First-principles data

We ran GGA-PBEsol on Cs2PbSe2O8 in R-3m and found that its minimum optical phonon frequency ω_min at the Γ point (imaginary modes negative) is -35.47 cm-1, its direction-averaged optical dielectric constant is 3.385, its long-wavelength index of refraction (isotropic average) is 1.840 and its signed birefringence (nε − nω) is -0.084.
We ran GGA-PBEsol on ordered In0.25Ga0.75N in P3m1 and found that its minimum optical phonon frequency ω_min at the Γ point (imaginary modes negative) is 76.11 cm-1, its lattice thermal conductivity (κxx + κyy + κzz)/3 at 300 K is 83.87 W/(m K), its phonon thermal conductivity κph in the plane normal to c at 300 K is 97.72 W/(m K) and its isotropic average of the lattice thermal conductivity tensor at 300 K in the absence of isotopic disorder is 94.80 W/(m K). As measured, In0.25Ga0.75N (alloy, P63mc) has a thermal conductivity of 2.8 W/(m K) (film, 608 nm, 295 K, time-domain thermoreflectance).
We ran HSE12s on wurtzite MgTe in P63mc (-0.75% biaxial strain in the (0001) plane) and found that its minimum optical phonon frequency ω_min at the Γ point (imaginary modes negative) is 41.39 cm-1.
When NbSnS2Se2 in P-3m1 (+2.4% biaxial strain in the (0001) plane) is calculated with HSE06+D3(BJ), the minimum optical phonon frequency ω_min at the Γ point (imaginary modes negative) is 38.89 cm-1.
We ran GGA-PBEsol on SrIrAs in P63/mmc and found that its minimum optical phonon frequency ω_min at the Γ point (imaginary modes negative) is 51.44 cm-1.
We ran HSE on Ca2O2Cl3 in C2/m (-3% uniaxial strain along [100]) and found that its minimum optical phonon frequency ω_min at the Γ point (imaginary modes negative) is 87.78 cm-1.
When WMo2S5Se in P3m1 is calculated with rVV10, the minimum optical phonon frequency ω_min at the Γ point (imaginary modes negative) is 22.06 cm-1.
We ran HSE on Ta2Tl in I4/mmm and found that its minimum optical phonon frequency ω_min at the Γ point (imaginary modes negative) is 111.4 cm-1.